Experiment gives unstrained PbTiO3 (P4mm) a volume of 12.66 Å³/atom (90 K, diffraction).
Q: What does HSE06 hybrid DFT give for monoclinic lead titanium oxide (PbTiO3) (P21/m, no. 11) (+1.5% biaxial strain in the (100) plane)?
A: The average volume per atom is 16 Å3/atom.

Q: What does r2SCAN meta-GGA give for In7N3Sb4 (R3) (at 6 GPa)?
A: The relative change in volume ΔV/V0 is -7.182 %.

Task: estimate the DFT (PBEsol) result for rhombohedral BeCd3S2Se2 (R3m, no. 160) (+1% biaxial strain in the (10-10) plane, other dimensions held) (remark: without LO-TO splitting).
Answer: highest optical phonon frequency at Γ 575 1/cm

Q: What does DFT-LDA give for Ti2AlN (P63/mmc)?
A: The DOS near EF (about ±0.2 eV) is 0.452 states/eV per atom.

Q: What does HSE06 hybrid DFT give for tetragonal Ru3ZnSiGe (I4/mmm, no. 139)?
A: The formation energy is -0.5 eV/atom.

Q: What does DFT (PBEsol) give for Y4P3Sb (Cmmm) (on the lattice of Y4As3Sb)?
A: The DOS near EF (about ±0.2 eV) is 0.124 states/eV per atom.

Task: estimate the DFT (PBEsol) result for In2Ga4N4SbAs (C2).
Answer: average volume per atom 18 Å3/atom

Q: What does r2SCAN meta-GGA give for tetragonal barium indium nitride (BaInN) (P4/nmm, no. 129)?
A: The average volume per atom is 24 Å3/atom.

Task: estimate the PBEsol+DMFT result for tetragonal Mn-Fe-Al compound Mn3FeAl4 (P4/mmm, no. 123) (+1.5% biaxial strain in the (110) plane).
Answer: theoretical VBM–CBM gap 0.0 eV

Q: What does DFT (PBEsol) give for tetragonal Ti-Ag-Al compound TiAgAl5 (P4/mmm, no. 123)?
A: The C33 is 116.6 GPa, the C44 is 63.18 GPa, the ν_VRH is 0.283, the longitudinal sound velocity vl (polycrystalline) is 6.334 km/s, the S-wave velocity of the polycrystalline material is 3.487 km/s and the elastic Debye temperature θD is 451.7 K.

Q: What does rMS-RPBEl give for monoclinic Hg-Ga-Al compound Hg2GaAl (C2/m, no. 12) (remark: doubtful)?
A: The Fermi velocity averaged over the Fermi surface is 11.60 10⁵ m/s.

Task: estimate the OFR2 result for tetragonal zirconium vanadium carbide (Zr2VC3) (P4/mmm, no. 123) (remark: doubtful: it includes the strain energy of another functional's geometry).
Answer: formation energy -0.7 eV/atom